DFT results

cubic Cu$_3$CdTi$_4$O$_{12}$ (space group Im$\bar{3}$) by HSEsol → volume per atom 9.8 Å3/atom; vs expt.: volume = 10.09 Å³/atom (diffraction)
KAsSe2 (space group Cc) by revTPSS → volume per atom 32.9 Å3/atom; vs expt.: KAsSe2 (P1): volume = 30.79 Å³/atom (diffraction)
CuSiO3·H2O (space group R-3) by r²SCAN → volume per atom 9.9 Å3/atom; vs expt.: volume = 9.99 Å³/atom (diffraction)
trigonal lithium hexafluorozirconate by optB88-vdW → volume per atom 11.2 Å3/atom; vs expt.: volume = 11.12 Å³/atom (diffraction)
tetragonal thallium selenoiodide (Tl$_6$SeI$_4$) (space group P4/mnc) by vdW-DF2 → volume per atom 43.9 Å3/atom; vs expt.: volume = 37.04 Å³/atom (diffraction)
Be4Si2O7(OH)2 (space group Cmc21) by optB86b-vdW → volume per atom 8.9 Å3/atom; vs expt.: volume = 8.94 Å³/atom (diffraction)
orthorhombic Ni$_4$B$_3$ (space group Pnma) by GGA-PBE → volume per atom 8.4 Å3/atom; vs expt.: volume = 8.36 Å³/atom (diffraction)
orthorhombic samarium chromite (SmCrO$_3$) (space group Pnma) by r2SCAN+D4 → volume per atom 11.2 Å3/atom; vs expt.: SmCrO3 (Pm-3m): volume = 11.50 Å³/atom (diffraction)
cubic lithium zinc phosphide (LiZnP) (space group F$\bar{4}$3m) by rVV10 → volume per atom 16.1 Å3/atom; vs expt.: volume = 16.08 Å³/atom (diffraction)
C15 HoRh$_2$ by BLYP → volume per atom 18.6 Å3/atom; vs expt.: volume = 17.06 Å³/atom (diffraction)
tetragonal Na$_2$MnGe$_2$Se$_6$ (space group I4/mcm) by BLYP → volume per atom 30.4 Å3/atom; vs expt.: volume = 26.19 Å³/atom (153 K, diffraction)
lacunar spinel GaNb$_4$S$_8$ by r2SCAN0 → volume per atom 19.4 Å3/atom; vs expt.: volume = 19.14 Å³/atom (293 K, diffraction)